DFT (PBEsol) gives β-berlinite (aluminum orthophosphate) (under biaxial strain of +1% in the (0001) plane) a V/N of 14 Å^3/atom. Experimentally, unstrained AlPO4 (P3221) has a volume of 12.88 Å³/atom (298 K, diffraction).
PET-OMat-S (machine-learned potential) gives MgCoGa in P4/nmm a V/N of 16 Å^3/atom.
PET-OMat-S+D3(BJ) (machine-learned potential) predicts that ordered In₀.₂₅Ga₀.₂₅Al₀.₅P₀.₅Sb₀.₂₅As₀.₂₅ in Cm (under biaxial strain of -3% in the (010) plane) has a V/N of 23 Å^3/atom.
DFT (PBEsol) predicts that In₄Al₂Sb₃As₃ in P3m1 has a V/N of 30 Å^3/atom.
DFT (PBEsol) predicts that K₂LiYb₃S₆ in C2/m has a V/N of 23 Å^3/atom.
r2SCAN meta-GGA gives SrCa3Zn2N2As2 in Pm a V/N of 20 Å^3/atom.
PET-MAD-S 1.6 (machine-learned potential) predicts that KHg₂Cl₅ in Immm has a V/N of 26 Å^3/atom.
rVV10 predicts that elemental chlorine in I4/mmm has a V/N of 23 Å^3/atom. In the lab, Cl (Cmce) shows a volume of 28.35 Å³/atom (100 K, diffraction).
GAM predicts that PdCu₂Zn₂ in R3̄m has a V/N of 14 Å^3/atom.
HSE06 hybrid DFT gives AuBSe2 in I-42d a V/N of 19 Å^3/atom.
DFT (PBEsol) predicts that IrPdNi₄Ge₄Si₂ in I4mm (under biaxial strain of +0.8% in the (100) plane) has a V/N of 14 Å^3/atom.
r²SCAN+D3(BJ) predicts that Te₂PtS₆ in C2/m has a V/N of 24 Å^3/atom.